Calculated properties

According to PBEsol+D3(BJ), CsK2Rb2F5 (#12) has a calculated energy band gap of 5.89 eV.
At the HSE level, V2CO (#141) (constrained to the Ti2CO lattice) shows a calculated energy band gap of 0.00 eV.
At the r2SCAN0+SOC level, Cd2HgMgS4 (#25) shows a calculated energy band gap of 2.90 eV.
At the evGW0@r2SCAN level, MgZn3Te4 (#215) ((110)-plane biaxial strain: +1.5%) shows a calculated energy band gap of 2.49 eV. In experiments on unstrained MgZn3Te4 (alloy, F-43m), the band gap is 2.4 eV (UV-vis-NIR transmittance).
According to DFT-LDA, alpha-TiAu ([110], [001] shear strain component = +3.38%) has a calculated energy band gap of 0.00 eV.
At the HSE level, GaAl2As2Sb (#119) (+2.25% uniaxial deformation along [100]) shows a calculated energy band gap of 1.50 eV.
According to DD-r2SCANH, theta-Al2O3 has a calculated energy band gap of 8.44 eV. Experiment gives it a band gap of 7.4 eV (θ).
According to OFR2, YAuS2 (#12) has a calculated energy band gap of 1.86 eV.
At the MS0 level, rhombohedral ScCuO2 (-2.4% uniaxial deformation along [1-100]) shows a calculated energy band gap of 2.32 eV. As measured, unstrained ScCuO2 (3-layer polytype, R-3m) has an optical gap of 3.88 eV (powder, UV-vis absorption spectra).
According to PBEsol+SOC, AlSb (F-43m) (-1% biaxial strain in the (111) plane) has a calculated energy band gap of 0.84 eV. In experiments on unstrained AlSb (zincblende, F-43m), the band gap is 1.62 eV.
According to revTPSS, CuInSiS4 (#82) has a calculated energy band gap of 1.62 eV.
At the HSE06+D3(BJ) level, HRhSe2 (#31) shows a calculated energy band gap of 0.74 eV.
At the r2SCAN-L level, Ga2O3 (Pbcn) shows a calculated energy band gap of 2.63 eV. Measurements on Ga2O3 (β, C2/m) find a band gap of 4.8 eV (298 K).
At the TM level, HfAuGa (#216) shows a calculated energy band gap of 0.48 eV.
According to HSE, CrCuSe4 (#10) (remark: doubtful) has a calculated energy band gap of 0.27 eV.
According to GW (G₀W₀@r2SCAN), TiSi3O8 (#65) has a calculated energy band gap of 4.17 eV.